Calculated properties

ordered RuGa0.5Al0.5 (P4/mmm) | WC | mean density of states in a window of roughly ±0.2 eV centred on E_F: 0.826 states/eV per atom | mean magnitude of the group velocity on the Fermi surface: 4.540 10⁵ m/s
CsCo2P2 (I4/mmm) | revTPSS | mean density of states in a window of roughly ±0.2 eV centred on E_F: 0.476 states/eV per atom
In2Al4P3Bi3 (P3m1) | PBEsol | cell volume per atom: 27.4 Å^3/atom
Fr2NaGaCl6 (Fm-3m) | PBEsol | isotropic Poisson ratio (VRH): 0.262 | longitudinal sound speed in the polycrystalline material: 2.946 km s⁻¹ | polycrystalline shear wave velocity: 1.674 km s⁻¹ | elastic Debye temperature θ_D: 182.9 K
MgSiAs2 (Pna21) | PBEsol | formation energy: -0.29 eV/atom
Pb2HfZrO6 (R3) | PBEsol (remark: doubtful: the cell may not be fully relaxed) | lattice parameter c: 18.64 Å
KAgTiF6 (P312) | PBEsol | relative permittivity ε_r (electronic contribution, averaged over directions): 2.331 | zero-frequency electronic refractive index (directional average): 1.527 | double refraction (n_e − n_o): -0.130
CaRhZn5 (P4/mmm) | PBEsol (remark: without LO-TO splitting) | highest phonon wavenumber at q = 0 (without LO–TO splitting): 246 cm^-1
Ga3Al2As4Sb (R3m) | HSE06 | formation energy: -0.46 eV/atom
Mg8SeSTe6 (Pm), -2% uniaxial strain along [010] | PBEsol | wavenumber of the lowest-lying optical phonon at the Brillouin zone centre (negative if imaginary): 36.19 cm^-1
NaAlSnTe3Se (P1) | r²SCAN | formation energy: -0.63 eV/atom
K2MgZn2Se4 (C2/m) | LDA | hole effective mass (harmonic mean over directions): 0.830 m_e
YCuTe2 (P3m1) | TASK | calculated band-gap energy: 1.33 eV; vs measured: YCuTe2 (low-temperature trigonal, P-3m1): band gap = 0.6 eV (ceramic)
Al2Si2SO5 (Cm) | HISS | polycrystalline shear wave velocity: 5.282 km s⁻¹ | elastic Debye temperature θ_D: 771.8 K
Sr2Li2CoO2S2 (I4/mmm), +0.75% uniaxial strain along [001] | r²SCAN | cell volume per atom: 16.2 Å^3/atom
SrPb2SnTe4 (P2/m), on the lattice of CaPb2SnTe4 | PBEsol | wavenumber of the lowest-lying optical phonon at the Brillouin zone centre (negative if imaginary): 26.04 cm^-1
Hf2MoPt (Fm-3m) | LAK | formation energy: -0.69 eV/atom
Rb2AgIrCl6 (P-3m1) | PBEsol (remark: without LO-TO splitting) | highest phonon wavenumber at q = 0 (without LO–TO splitting): 318 cm^-1
ordered Cs0.4Li0.6At (C2/m), +3.6% biaxial strain in the (100) plane, other dimensions held | PET-MAD-S 1.6 (machine-learned potential) (remark: doubtful: it relaxed to a cell whose proportions differ from the given one's by over 8%; without LO-TO splitting) | highest phonon wavenumber at q = 0 (without LO–TO splitting): 275 cm^-1
Cd2HgZnTeSe2S (Pm) | BEEF-vdW | cell volume per atom: 29.5 Å^3/atom
KMgPCl6 (P312) | HSE06 | calculated band-gap energy: 4.10 eV
sperrylite (platinum diarsenide) | PET-OMAD-S (machine-learned potential) | formation energy: -0.52 eV/atom; vs measured: formation enthalpy = -176 kJ/mol (give or take 0.051, at 298 K, from decomposition pressures by torsion effusion)
Ti4MoAl (P4/mmm) | OFR2 | cell volume per atom: 16.1 Å^3/atom
Zr2TiNiSi4 (Pm) | HSE06 (remark: doubtful: it includes the strain energy of another functional's geometry) | formation energy: -0.65 eV/atom
Nb2IrPt5 (I4/mmm) | PET-OMat-S (machine-learned potential) (remark: without LO-TO splitting) | highest phonon wavenumber at q = 0 (without LO–TO splitting): 168 cm^-1
SrRuZn (P-6m2) | r²SCAN | cell volume per atom: 22.8 Å^3/atom
HfIrAg2 (P4/mmm) | LDA | calculated band-gap energy: 0.00 eV
Cd2HgZnTe4 (Pmm2) | B1WC | cell volume per atom: 32.3 Å^3/atom
AsNS2F6 (C2/m), at 0.5 GPa | HSE06+D3(BJ) | calculated band-gap energy: 3.39 eV
Sr2Ca2SbBiO (I4mm), +2% uniaxial strain along [001] | DD-r²SCANH | calculated band-gap energy: 1.79 eV
NiRe2O8 (P-3m1), +3% biaxial strain in the (0001) plane | SCAN+rVV10 | cell volume per atom: 14.6 Å^3/atom
K3MgCoBiO6 (C2) | r²SCAN | formation energy: -1.63 eV/atom